DFT results

Task: estimate the r²SCAN result for Al2 Lu1 O6 Y1 [P4/mmm, no. 123].
Answer: theoretical min. direct gap 4.192 eV

Task: estimate the PBE0@PBE result for BaSrZr2O6 [P4/mmm].
Answer: theoretical min. direct gap 6.166 eV

Task: estimate the HSE06@PBE result for a nanosheet of H1 O3 P1 Sn1 (in-plane uniaxial ε = +2.25%, ⊥ shortest lattice translation).
Answer: theoretical min. direct gap 5.338 eV

Q: What does vdW-DF-cx give for Ge1 Mg1 O2 [P4/nmm, no. 129]?
A: The theoretical min. direct gap is 2.050 eV.

Task: estimate the r²SCAN result for a nanosheet of Ge1 Se1 (uniaxial strain of +0.75% parallel to the shortest primitive vector).
Answer: theoretical min. direct gap 1.052 eV

Q: What does HSE06@PBE give for S5 Se1 Sn6 [Amm2, no. 38]?
A: The theoretical min. direct gap is 0.535 eV.

Task: estimate the HSE06@PBE result for Al1 B3 N2 P2 [P3m1, no. 156].
Answer: theoretical min. direct gap 1.070 eV

Task: estimate the PBE0 result for Hf3GeO8 [P-43m].
Answer: theoretical min. direct gap 6.783 eV

Task: estimate the B3LYP result for Cu1 La1 S2 [P21/c, no. 14].
Answer: theoretical min. direct gap 2.699 eV

Q: What does HSE06@PBE give for La1 Lu1 O3 [C2/m, no. 12] (uniaxial strain ∥ [100]: +2%)?
A: The theoretical min. direct gap is 5.734 eV.
Measurements on La1 Lu1 O3 (Pnma) find an optical gap of 5.6 eV (at an unstated temperature, on a single crystal).

Q: What does r²SCAN give for a nanosheet of Hf2 Pt1 S5 Se1?
A: The theoretical min. direct gap is 1.533 eV.

Q: What does PBE0@PBE give for Al5 As7 Ga2 [C2, no. 5] ((100)-plane biaxial strain: +3%, cell clamped out of plane)?
A: The theoretical min. direct gap is 2.274 eV.

Task: estimate the GGA-PBE result for zinc-blende Si0.5Ge0.5 (+1.5% (001) biaxial strain).
Answer: theoretical min. direct gap 1.358 eV

Q: What does PBE0@PBE give for Al1 Lu1 O3 [R3m, no. 160] (-2% (0001) biaxial strain)?
A: The theoretical min. direct gap is 6.375 eV.

Q: What does PBEsol0 give for CuPt-ordered InGaAs2 [R3m] (-1.5% biaxial strain in the (0001) plane)?
A: The theoretical min. direct gap is 0.748 eV.
As measured, Ga0.5In0.5As (alloy, F-43m) has a band gap of 0.72 eV (polycrystal, 300 K, direct, n = 5e16 to 2.5e18 cm-3, photoconductivity).

Task: estimate the GGA-PBEsol result for Al4 Bi2 O9 [Pbam, no. 55] (-0.75% (001) biaxial strain).
Answer: theoretical min. direct gap 2.637 eV

Task: estimate the mBJ result for Ga1 Mg1 O4 Sc1 [R3m, no. 160] (+1.6% (0001) biaxial strain).
Answer: theoretical min. direct gap 5.338 eV

Task: estimate the PBE0@PBE result for a nanosheet of As1 Bi3 Se6 (uniaxial strain of +4.8% parallel to the shortest primitive vector).
Answer: theoretical min. direct gap 2.083 eV

Task: estimate the HSEsol result for rutile GeO2.
Answer: theoretical min. direct gap 3.210 eV
When it is measured, the band gap is 4.68 eV (rutile).

Task: estimate the LAK result for Ag1 Au1 Bi1 K4 Sb1 [Cm, no. 8].
Answer: theoretical min. direct gap 1.535 eV

Task: estimate the HSE result for ordered CuIn0.5Al0.5O2 [P2/m, no. 10].
Answer: theoretical min. direct gap 2.475 eV

Task: estimate the GGA-PBEsol result for defect chalcopyrite CdAl2Se4 (+1.6% (001) biaxial strain).
Answer: theoretical min. direct gap 1.980 eV
Measurements on CdAl2Se4 (I-4) find an optical gap of 2.95 eV (assuming a direct transition, at room temperature, by optical transmittance and reflectance, on a single crystal).

Q: What does HSE06@PBE give for Bi1 F1 O1 [R-3m, no. 166] (-3.6% (0001) biaxial strain)?
A: The theoretical min. direct gap is 4.395 eV.
When unstrained Bi1 F1 O1 (P4/nmm) is measured, the band gap is 3.6 eV (direct).

Task: estimate the HSE result for HfZrTi2O8 [C222].
Answer: theoretical min. direct gap 3.695 eV

Q: What does DFT-LDA give for F2 H1 K1 [I4/mcm, no. 140] (+1.2% (110) biaxial strain)?
A: The theoretical min. direct gap is 7.182 eV.

Task: estimate the GW (G₀W₀@PBEsol) result for Al3 Ga2 In1 N6 [Cm, no. 8].
Answer: theoretical min. direct gap 3.663 eV

Q: What does revTPSS give for Ca2HfZrO6 [P4/mmm]?
A: The theoretical min. direct gap is 3.901 eV.

Task: estimate the WC+SOC result for Sr3CaPtO6 [R-3c].
Answer: theoretical min. direct gap 2.251 eV

Task: estimate the PBE0@PBE result for rock-salt SrS [Fm-3m, no. 225].
Answer: theoretical min. direct gap 4.777 eV
Experimentally, SrS (Fm-3m) has a smallest direct gap of 4.83 eV (NaCl structure, 2 K, at X).

Q: What does GGA-PBE give for Bi1 Ga2 O6 Y1 [R3, no. 146]?
A: The theoretical min. direct gap is 3.172 eV.

Q: What does GW (G₀W₀@PBEsol) give for WMoSe4 [P-6m2] (+3.6% shear strain between [1-100] and [11-20])?
A: The theoretical min. direct gap is 1.762 eV.
In the lab, unstrained WMoSe4 (alloy, P63/mmc) shows a smallest direct gap of 1.6 eV (80 K, reflectance).

Task: estimate the GGA-PBEsol result for ordered Ba0.5Ca0.5F2 [R-3m, no. 166] (at the lattice parameters of SrCaF4).
Answer: theoretical min. direct gap 6.952 eV